DFT results

According to HSE06, BaTb₂O₄ (Pnma, No. 62) has an a-axis lattice thermal conductivity at 300 K (BTE, HSE06) of 3.60 W/(m K), a lattice thermal conductivity along the b axis at 300 K from the Boltzmann transport equation with HSE06 of 7.82 W/(m K), a HSE06 κph(300 K) along the crystallographic c axis from the Peierls–Boltzmann equation of 3.16 W/(m K), a phonon MFP at 50% of cumulative κL at 300 K from the HSE06 Boltzmann transport equation of 30.6 nm, a direction-averaged LTC in the isotopically pure limit at 300 K (phonon BTE at the HSE06 level) of 4.88 W/(m K) and a HSE06-BTE ratio of four-phonon to total scattering for heat-conducting modes at T = 300 K of 6.6 %.
At the HSE06 level, lithium samarium molybdate (I4̄, No. 82) (remark: 4f levels left out) shows a theoretical band gap Eg of 4.91 eV.
According to r2SCAN+U, Na5Mg3Sb2O10 (P1) has a net spin moment of 0.00 μB per atom.
According to r²SCAN, Ti₄ZnIn₃ (P4/mmm, No. 123) (no spin) has an E_form of -0.24 eV per atom.
According to r²SCAN, CoRhAs (Pnma) has a site magnetic moment (max.) of 0.85 μB, a μ0M of 0.25 T, a Fermi-level spin polarization magnitude of 48 % and a magnetic energy difference ΔE = E_other − EFM (lowest-energy other order) of 7 meV per magnetic atom.
At the r²SCAN level, Zr2Zn2Al (I4/mmm) shows a density of 6.37 g/cc, an E_hull (compound itself excluded from the hull) of 92 meV/atom, an atomisation energy per atom of 3.93 eV per atom and a total density of states (TDOS) at EF of 0.51 per eV per atom.
At the r2SCAN+rVV10 level, the (0001) surface of Na3NdBr6 (R3) shows a specific surface energy of 0.18 J/m^2.
According to r2SCAN+rVV10, a (131̄) slab of monoclinic copper germanium sulfide (remark: may be polar) has a specific surface energy of 0.62 J/m^2.
At the r²SCAN level, chalcopyrite BeGeAs₂ shows a density of 4.85 g/cc, an E_hull (compound itself excluded from the hull) of -65 meV/atom and an atomisation energy per atom of 3.59 eV per atom.
At the r2SCAN+rVV10 level, wurtzite zinc selenide (P6₃mc, No. 186) shows an E_form of -0.82 eV per atom. Measurements on ZnSe (F-43m) find a formation enthalpy of -163 kJ/mol (298 K).
At the HSE06+D3 level, ZnInAsSe (R3m, No. 160) shows an E_form of -0.51 eV per atom.
According to r²SCAN, TiWZn (P4/nmm, No. 129) has a net spin moment of 0.00 μB per atom.
At the r²SCAN level, the (111) surface of Sc4TaRu5 (P4/mmm) shows a specific surface energy of 2.37 J/m^2.
According to r2SCANh, BeGa₂Te₄ (I4̄, No. 82) has a volume of 28.8 Å³/atom.
According to r2SCAN with the gap of G0W0@r2SCAN, with independent particles, CsGeTaS₅ (P1̄, No. 2) (gap: G0W0, wavelength: 532, pitch: 239, height: 266) has a film RI at 532 nm of 2.95 and an imaginary refractive index k of the film at 532 nm of 0.11.
According to HSE06, Sr₃MoN₄ (C2/c, No. 15) has a volume of 18.7 Å³/atom. As measured, Sr3MoN4 (C2/c) has a volume of 18.70 Å³/atom (293 K, diffraction).
According to r²SCAN, NaZn₂AlS₄ (Pmn2₁, No. 31) has a high-frequency dielectric constant ε∞ (r2SCAN) of 4.53.
At the r2SCAN+rVV10 level, the (001) surface of LiCu2O2 (Pnma) shows a valence band maximum below the vacuum level of 4.01 eV.
According to r2SCAN's bands fitted to HSE06's (with spin-orbit coupling), Hg₃BeTe₄ (P4̄3m, No. 215) has an Eg of the adopted band structure in HSE06 with spin-orbit interaction of 0.63 eV.
At the r2SCAN+rVV10 level, Al₂CS (Pna2₁, No. 33) shows a volume of 15.2 Å³/atom.
According to Boltzmann equation in the hybrid HSE06, Zn₂SnGeN₄ (Pmn2₁, No. 31) has a wave-like tunneling fraction of κL at 300 K from the Boltzmann transport equation with HSE06 of 0.41 %, a κph anisotropy ratio (max/min, 300 K, HSE06-BTE) of 1.18, a HSE06 lattice thermal conductivity along the least conductive direction at 300 K of 42.3 W/(m K), a mode-averaged relative phonon linewidth ⟨Γ/ω⟩ (HSE06 + BTE, 300 K) of 0.58 % and a HSE06-BTE ⟨κl⟩ at 300 K of 47.15 W/(m K).
At the the Bethe-Salpeter equation for an X-ray absorption spectrum (on r2SCAN's bands) level, ScBe₃As₃ (R3̄, No. 148) shows a σ_abs at the first Be K-edge XAS peak (BSE) of 5.40 Mb.
At the r2SCAN+rVV10 level, vanadium antimonate (Pbcn, No. 60) shows a density of 5.00 g/cc, an E_hull (compound itself excluded from the hull) of 90 meV/atom and an atomisation energy per atom of 5.24 eV per atom. Experimentally, VSbO4 (P42/mnm) has a density of 5980 kg/m³.
According to ensemble Monte Carlo (on r2SCAN's valleys corrected by HSE06), Zn2SiO5 (Imm2) (remark: still rising where the simulation ends) has a peak electron drift velocity of 1.79 10⁷ cm/s.